Calculated properties

- triclinic Cu11Se6 in P-1: r2SCAN volume 18.2 Å³ per atom
- tetragonal CeCo2P2(103) surface in I4/mmm: RPBE adsorption energy of H by RPBE 0.13 eV, adsorption energy of N by RPBE -0.45 eV, adsorption energy of H less that of N by RPBE 0.58 eV
- triclinic Ti4V4Re2O25 in P-1: r2SCAN+rVV10 shear modulus 15 GPa, Young's modulus 38 GPa
- orthorhombic Sc2IF5 in Cmmm: r2SCAN shear modulus 20 GPa, Young's modulus 52 GPa
- orthorhombic Zr34Mo2O37 in Amm2: r2SCAN density 6.98 g/cm³, energy above competing phases 121 meV/atom, cohesive energy 7.05 eV/atom, states at Fermi level 0.07 per eV per atom
- orthorhombic NaZr5N7 in Cmcm: r2SCAN formation energy -1.63 eV per atom
- tetragonal ZnAlAsTe in P-421m: DD-r2SCANH with spin-orbit coupling computed band gap 2.46 eV
- alpha-cristobalite GeO2 in P41212: r2SCAN density 3.93 g/cm³, energy above competing phases 72 meV/atom, cohesive energy 4.93 eV/atom [experimental value: GeO2 (phase not stated): density 4.228 g/cm³ (298 K); GeO2 (tetragonal, P42/mnm): cohesive energy 4.9919 eV per atom (0 K)]
- A15 niobium-germanium, neutral Nb vacancy: r2SCAN change of the net moment by a vacancy 0.00 μB
- HfZr2WC4 in P63/mmc: r2SCAN shear modulus 197 GPa, Young's modulus 476 GPa
- trigonal Sc2Ta3Hg2C4 in P-3m1: r2SCAN density 11.51 g/cm³, energy above competing phases 12 meV/atom, cohesive energy 6.43 eV/atom, states at Fermi level 0.50 per eV per atom
- Cu2ZnSiS4 in P-421m, element: S: r2SCAN, initial state alone mean initial-state estimate of the S 2p3/2 binding energy 161.89 eV, range of the initial-state estimates of S 2p3/2 over the sites 0.67 eV
- tetragonal CsAcTa2O7 in P4/mmm: r2SCAN shear modulus 48 GPa, Young's modulus 121 GPa
- orthorhombic Ca2HfO4 in Pbam: HSE06 computed least direct gap 5.47 eV
- Mg6TiO8 in C2, (112) surface: r2SCAN (remark: may be polar) surface energy 1.13 J/m²
- rhombohedral MnW6O12(4-1-32) surface in R-3: r2SCAN surface energy 0.97 J/m²
- tetragonal CaAu2F12 in P-4m2: r2SCAN+rVV10 density 4.70 g/cm³, energy above competing phases 34 meV/atom, cohesive energy 3.03 eV/atom
- triclinic Cd27Be6Ga2S35(101) surface in P1: r2SCAN surface energy 0.58 J/m²
- ReOs3 in P63/mmc: PBEsol shear modulus 274 GPa, Young's modulus 677 GPa
- rhombohedral CoSc3O6(21-34) surface in R-3, spin-restricted: r2SCAN surface energy 1.54 J/m²
- rhombohedral MoTeO6 in R-3, neutral O vacancy: r2SCAN change of the net moment by a vacancy 0.00 μB
- triclinic strontium germanate (SrGeO3) in P-1: r2SCAN volume 15.1 Å³ per atom [experimental value: volume 15.06 Å³/atom (diffraction)]
- Pr2O2Te in I4/mmm: r2SCAN bulk modulus 76 GPa
- Li2VF6 in P42/mnm: r2SCAN+rVV10 bulk modulus 62 GPa